Formula, Symmetry, lab value, Method, Volume [Å³ per atom]
hexagonal KSnSb, "P6₃mc, #186", volume = 35.89 Å³/atom (diffraction), r2SCAN, 36.8
LaMnNiGe2, I-4m2, -, r2SCAN, 18.4
rhombohedral CoFe₄GaO₈, "R3m, #160", -, r²SCAN+U, 10.8
tetragonal Li₂MgF₄, "P4₁22, #91", -, r2SCAN, 10.0